Task: estimate the MACE-MPA-0 (machine-learned potential) result for a neutral In vacancy (V<sub>In</sub>) in In<sub>2</sub>AlPAs<sub>2</sub> in No. 8 (30-atom cell, from the pure elements).
Answer: formation energy 2.48 eV

Q: What does PET-OMat-S (machine-learned potential) give for Sc2Nb2AuAg in Cm (remark: without LO-TO splitting)?
A: The highest zone-center phonon frequency is 269 cm-1.

Task: estimate the DFT-PBEsol result for the (0001) facet of 4H-Ge (19.7 Å film, hydrogen-capped) (remark: doubtful: the gap is so narrow that the bands may be crossed or inverted).
Answer: calculated band gap 0.06 eV

Q: What does DFT-PBEsol give for a sheet of Sn3SeS2O3?
A: The energy of mixing from Sn3Se4S2 and Sn3S2O4 as such sheets is 44.48 meV/atom.

Q: What does DFT-PBE give for the (110) facet of Ca<sub>3</sub>BN<sub>3</sub> in No. 123 (7.6 Å film)?
A: The mean distance to the nearest neighbour is 1.890 Å, the distance between the film's outermost nuclei is 5.062 Å and the shortest distance between two atoms is 1.355 Å.

Task: estimate the DFT-PBEsol result for the (110) facet of PbSn in No. 51 (11.8 Å film).
Answer: work function 3.86 eV

Q: What does TPSS give for a neutral Ge-on-Sn antisite in SnGe6Si in P3m1 (32-atom cell)?
A: The density of states within about 0.4 eV of the Fermi level is 0.067 states/eV per atom.

Q: What does DFT-PBEsol give for Mn<sub>2</sub>Fe<sub>3</sub> in No. 69?
A: The formation energy is 0.07 eV/atom.

Task: estimate the revPBE+D3(BJ) result for In<sub>3</sub>Al<sub>2</sub>P<sub>5</sub> in No. 8.
Answer: calculated widest gap near the Fermi level 1.099 eV and calculated gap between filled and empty levels 1.099 eV
In the lab, In3Al2P5 (alloy, P63mc) shows a band gap of 2.23 eV (nanostructure, 300 K, photoluminescence).

Task: estimate the DFT-PBEsol result for TiCoSi4 in Amm2.
Answer: volume 12.7 Å³/atom

Q: What does PBE0 give for ScYO<sub>3</sub> in No. 155?
A: The calculated band gap is 6.99 eV.
Experiment gives ScYO3 (amorphous) a band gap of 6.0 eV (film).

Q: What does DFT-PBEsol give for a P dopant on a N site (P<sub>N</sub>) in Zr<sub>3</sub>CN in No. 161 (1 in 6)?
A: The substitution energy is 1.85 eV.

Task: estimate the r²SCAN+SOC result for a (100) film of IrO<sub>2</sub> (about 11 Å thick, with S for the outermost O).
Answer: calculated band gap 0.00 eV

Task: estimate the DFT-PBE result for PdPtGe<sub>2</sub> in No. 26 (remark: doubtful: it includes the strain energy of another functional's geometry).
Answer: formation energy -0.45 eV/atom

Task: estimate the DFT-PBEsol result for a sheet of Ta2NiSe5.
Answer: density of states within about 0.4 eV of the Fermi level 0.263 states/eV per atom

Q: What does r²SCAN+D3(BJ)-ATM give for Ga<sub>2</sub>PSb in No. 160?
A: The density of states within about 0.2 eV of the Fermi level is 0.015 states/eV per atom.

Q: What does DFT (LDA) give for a Si dopant on an Al site (Si<sub>Al</sub>) in B2 RuAl (1 in 16)?
A: The lattice constant a is 2.953 Å, the mean distance from the doped site to its 8 nearest neighbours is 2.508 Å and the change in volume per atom is -0.507 %.

Q: What does HSE06@PBE give for the (11-20) facet of wurtzite CdS in No. 186 (4.1 Å film)?
A: The calculated smallest direct gap is 3.290 eV.
Measurements on bulk CdS (greenockite, P63mc) find a band gap of 2.4 eV.

Q: What does HSE06@PBE give for a sheet of r-BN (2 layers)?
A: The calculated band gap is 5.72 eV.
As measured, BN (R3m) has an optical gap of 6.15 eV (film, 1 layer, 4 K, deep-UV reflectance contrast).

Q: What does DFT-PBEsol give for ScInGa<sub>2</sub>Al<sub>4</sub>O<sub>12</sub> in No. 1?
A: The formation energy is -2.66 eV/atom.

Task: estimate the DFT-PBEsol result for the (100) surface of TiSi in Cmmm (3.6 Å film).
Answer: mean distance to the nearest neighbour 2.676 Å, distance between the film's outermost nuclei 2.016 Å and shortest distance between two atoms 2.676 Å

Task: estimate the r²SCAN+D3(BJ) result for a neutral Ge vacancy (V<sub>Ge</sub>) (site 4 of 4) in Ge<sub>2</sub>SiN<sub>4</sub> in No. 6 (28-atom cell) (remark: doubtful).
Answer: net spin moment of the cell 4 μB

Task: estimate the DFT-r2SCAN result for Y2Sc2Si3 in P-6m2.
Answer: density of states within about 0.4 eV of the Fermi level 0.455 states/eV per atom

Task: estimate the r²SCAN+rVV10 result for a sheet of TaWSe<sub>4</sub> in No. 12 (3 layers).
Answer: work function 5.54 eV